DFT results

LAK gives IrP (Pnma) a near-Fermi-level density of states (DOS, window half-width ≈ 0.4 eV) of 0.333 states/eV per atom.
When URh2Si2 (I4/mmm) is measured, the ordered moment is 2 μB (ThCr2Si2 type, for U). HSEsol gives tetragonal URh₂Si₂ (I4/mmm, No. 139) a near-Fermi-level density of states (DOS, window half-width ≈ 0.4 eV) of 0.307 states/eV per atom and a highest spin magnetic moment among all atomic sites of 2.114 μ_B.
SevenNet-l3i5 (machine-learned potential) predicts that monoclinic BaTi₂GaO₆ (Cm, No. 8) has a Hill-averaged shear modulus GH of 49.54 GPa, an E_VRH of 129.8 GPa, a Poisson's ratio (Voigt–Reuss–Hill average) of 0.310, an aggregate compressional wave velocity VP of 5.685 km s⁻¹, a polycrystalline transverse sound velocity of 2.985 km s⁻¹ and an elastic-constant Debye temperature TD of 435.2 K.
In experiments on VO2 (alpha, monoclinic, P21/c), the formation enthalpy is -717.6 kJ/mol (298 K). PBEsol gives VO2 (Pa-3) an E_form of -2.24 eV per atom.
PBEsol gives β-Al₂TiO₅ ([001] axis strained uniaxially by +1%) an average electron effective mass of 2.38 mₑ.
SevenNet-l3i5 (machine-learned potential) predicts that MoRh5 (Cmmm) has a cell volume per atom of 14.5 Å³/atom.
SevenNet-l3i5 (machine-learned potential) gives K2TeO2F4 (I4/m) a cell volume per atom of 18.5 Å³/atom.
HSE06 gives tetragonal K₂FeFCl₄ (P4/mmm, No. 123) (remark: not the ground state) a total magnetic moment per atom of 0.62 μ_B/atom.
TM gives tetragonal MgHfTiAg (P4mm, No. 99) an optical reflectance for 589 nm light of 60.43 %, a refractive index at a wavelength of 589 nm of 3.081, an extinction coefficient k at 589 nm of 3.807, a refractive index at a wavelength of 193 nm of 0.907 and an extinction coefficient k at 193 nm of 2.043.
HSE06 predicts that Ba4Fe (Pm-3m) has a lowest optical phonon frequency at Γ (imaginary shown as negative) of 33.16 cm-1.
When UAsTe (P4/nmm) is measured, the volume is 25.36 Å³/atom (diffraction). r2SCAN predicts that UAsTe (P4/nmm) has a cell volume per atom of 26.1 Å³/atom.
PBEsol gives SrMg4O5 (C2/m) (+4.5% biaxial strain in the (001) plane) a directionally averaged hole effective mass (harmonic mean) of 0.857 mₑ, a strain-induced change in total energy of 24.54 meV atom⁻¹ and an average in-plane stress (tensile positive) of 7.653 GPa.
r2SCAN gives rhombohedral ZrTaV₂O₆ (R3, No. 146) a density of 6.802 g/cm^3, an average nearest-neighbor distance of 2.052 Å, an a-axis lattice constant of 5.229 Å, a cell length c of 14.54 Å and an average nearest-neighbor distance at the 6-coordinate Zr site of 2.140 Å.
HSE06 predicts that triclinic Zn₃Cd₃S₅Se (P1, No. 1) (remark: doubtful: it includes the strain energy of another functional's geometry) has an E_form of -0.82 eV per atom.
PBEsol predicts that TiNi5 (C2/m) has a near-Fermi-level density of states (DOS, window half-width ≈ 0.2 eV) of 1.050 states/eV per atom, a Hill-averaged shear modulus GH of 89.95 GPa, an E_VRH of 237.4 GPa, a total-energy difference E − E_Cmmm of 13.83 meV atom⁻¹, a Poisson's ratio (Voigt–Reuss–Hill average) of 0.320 and an aggregate compressional wave velocity VP of 6.282 km s⁻¹.
r2SCAN gives Ti3NbC2N2 (R-3m) (at 6 GPa) a computed band gap of 0.00 eV.
r2SCAN predicts that tetragonal Mg₄PdCu₃ (P4/mmm, No. 123) has a K0 of 83 GPa.
r2SCAN gives orthorhombic Al₄CO₄ (Cmc2₁, No. 36) (biaxially strained by +2% in the (001) plane) an average electron effective mass of 0.38 mₑ.
r2SCAN gives tetragonal Nb₂MoWO₁₀ (P-4m2, No. 115) a near-Fermi-level density of states (DOS, window half-width ≈ 0.4 eV) of 0.297 states/eV per atom.
r2SCAN predicts that tetragonal SnCd₄SeTe₄ (I4/mmm, No. 139) has a density of 6.889 g/cm^3, an average nearest-neighbor distance of 3.001 Å, an a-axis lattice constant of 4.280 Å, a cell length c of 30.47 Å and an average nearest-neighbor distance at the 6-coordinate Cd site of 3.033 Å.
r2SCAN predicts that tetragonal LuTaN₂O (P4mm, No. 99) (under an applied pressure of 10 GPa) has a K0 of 187 GPa.
PET-OMAD-S (machine-learned potential) gives hexagonal Ti₅Ta (P-62m, No. 189) ([0001] axis strained uniaxially by -2.4%) a cell volume per atom of 16.7 Å³/atom.
MACE-MPA-0 (machine-learned potential) gives tetragonal ZrCu₆Al (P4/mmm, No. 123) (with the lattice vectors of ZrPt₆Al) a K0 of 59 GPa.
PBEsol gives orthorhombic Ta₃Ru₃Pd₂ (Pmmm, No. 47) (biaxially strained by -2.25% in the (100) plane) a near-Fermi-level density of states (DOS, window half-width ≈ 0.2 eV) of 0.721 states/eV per atom, a strain-induced change in total energy of 19.90 meV atom⁻¹ and an average in-plane stress (tensile positive) of -9.552 GPa.
vdW-DF gives monoclinic BaPtP₆ (C2/m, No. 12) a cell volume per atom of 24.2 Å³/atom.
HSE06 gives rhombohedral Nb₂V₃Mo (R-3m, No. 166) (biaxially strained by -3% in the (0001) plane) a cell volume per atom of 14.9 Å³/atom.
BEEF-vdW predicts that L21 MnFe₂Si (remark: doubtful: the average over energy may be far from the value at the Fermi level itself, and can even change the other way) has a near-Fermi-level density of states (DOS, window half-width ≈ 0.2 eV) of 1.032 states/eV per atom.
mBJ predicts that M'-type LuTaO₄ (remark: doubtful) has a directionally averaged hole effective mass (harmonic mean) of 2.598 mₑ.
r2SCAN gives tetragonal Ba₂VInAl₂S₈ (P-42m, No. 111) a total magnetic moment per atom of 0.14 μ_B/atom.
PET-OMat-S (machine-learned potential) gives orthorhombic HgZn₄S₃Se₂ (Imm2, No. 44) a cell volume per atom of 22.8 Å³/atom.
r2SCAN gives rhombohedral In₄Al₃P₅As₂ (R3m, No. 160) a computed band gap of 1.38 eV.
PET-OMAD-S+D3(BJ) (machine-learned potential) predicts that trigonal MgZn₅S₃Te₃ (P3m1, No. 156) ([11-20] axis strained uniaxially by -0.75%) has a strain-induced change in total energy of 0.281 meV atom⁻¹ and a stress along the uniaxial loading direction (positive for tension) of -0.513 GPa.